Simulation summary

MGGAC run on Cr5Ge (Cmmm) finished: calculated band-gap energy = 0.00 eV
PET-OMat-S (machine-learned potential) run on tetragonal ordered InBr₀.₅Cl₀.₅ (P4/mmm, #123), 1 + 1 superlattice finished: volume per atom = 35.8 Å³ per atom
OFR2 run on tetragonal SmOBr (P4/nmm, #129) (remark: doubtful: the average over energy may be far from the value at the Fermi level itself, and can even change the other way) finished: density of states within about 0.4 eV of the Fermi energy = 1.353 states/eV per atom
r2SCAN run on orthorhombic W₂CoIr (Pmma, #51), 1 + 1 superlattice finished: density of states within about 0.4 eV of the Fermi energy = 0.777 states/eV per atom
MS-PBEl run on cubic Mn₂CoGa (F4̄3m, #216) (remark: doubtful: the run may have ended in a false, metastable or unconverged electronic or spin state) finished: net magnetization = 2.00 Bohr magnetons per atom; vs experimental value: saturation moment per atom = 0.505 μB (polycrystal, SQUID magnetometry at 5 K in 5 T)
PBEsol run on tetragonal OsMnSn₄ (I422, #97) finished: volume per atom = 19.2 Å³ per atom
optPBE-vdW run on trigonal ZnCoPd₆ (P3̄m1, #164), 2 + 2 superlattice finished: net magnetization = 0.37 Bohr magnetons per atom
RPA@PBEsol run on tetragonal MnCoZn₂ (P4/mmm, #123) (remark: doubtful: it includes the strain energy of another functional's geometry) finished: ΔHf = -0.05 eV per atom